DFT results

Ca6SeSTe4 (space group C2/m) / PET-MAD-S 1.6 (machine-learned potential) / lowest q = 0 optical phonon frequency ν_opt (minus sign if imaginary) 59.48 cm^-1
CaPdO3 (space group Cmcm) / r2SCAN (remark: doubtful: two programs disagree under PBEsol; without LO-TO splitting) / ω_max(Γ) 634 cm^-1
CdMg3Se3Te (space group R3m) / r2SCAN (remark: doubtful) / hole effective mass (harmonic mean over directions) 0.479 mₑ
Mg4CuZn (space group I422) / optB86b-vdW / density of electronic states g(E) within roughly 0.4 eV on either side of the Fermi level 0.357 states/eV per atom
diamond (carbon), uniaxially strained by +2.4% along [111] / PBEsol / cell volume per atom 6 A^3/atom; vs experimental value: unstrained C (Fd-3m): volume 5.67 Å³/atom (323 K, diffraction)
Sr6AlFeO2 (space group Fm-3m), uniaxially strained by -0.5% along [111] / PBEsol / calculated energy gap 0.0 eV
Al3NAs2 (space group P3m1) / r2SCAN / lowest q = 0 optical phonon frequency ν_opt (minus sign if imaginary) 49.44 cm^-1
SrH2S2 (space group P-3m1) / rev-vdW-DF2 / cell volume per atom 22 A^3/atom
Na2AgP (space group Cmcm) / PBEsol (remark: doubtful) / static dielectric constant ε0 20
KBiSe2 (space group R3m), at a pressure of 1.5 GPa / PBEsol / calculated direct band gap 1.389 eV; vs experimental value: KBiSe2 (alloy, Fm-3m) at ambient pressure: band gap 0.84 eV (diffuse reflectance)
MnIn (space group P6/mmm), +2% [11-20] uniaxial strain, lateral dimensions fixed / r2SCAN / total magnetic moment per atom 1.8 Bohr magnetons per atom
CdBe3S3Se (space group Pmm2), uniaxially strained by +1.5% along [100] / PBEsol / calculated energy gap 2.5 eV
V5Al (space group Cmmm), at a pressure of 10 GPa / r2SCAN / lowest q = 0 optical phonon frequency ν_opt (minus sign if imaginary) 158.9 cm^-1
spinel cadmium indate (space group Fd-3m) / MS1 / cell volume per atom 14 A^3/atom; vs experimental value: volume 13.75 Å³/atom (diffraction)
Mg5Ag (space group R32) / PBEsol / electron-phonon resistivity at 300 K 5 uOhm cm
LaTiBiO6 (space group P312) / HSE06 / cell volume per atom 14 A^3/atom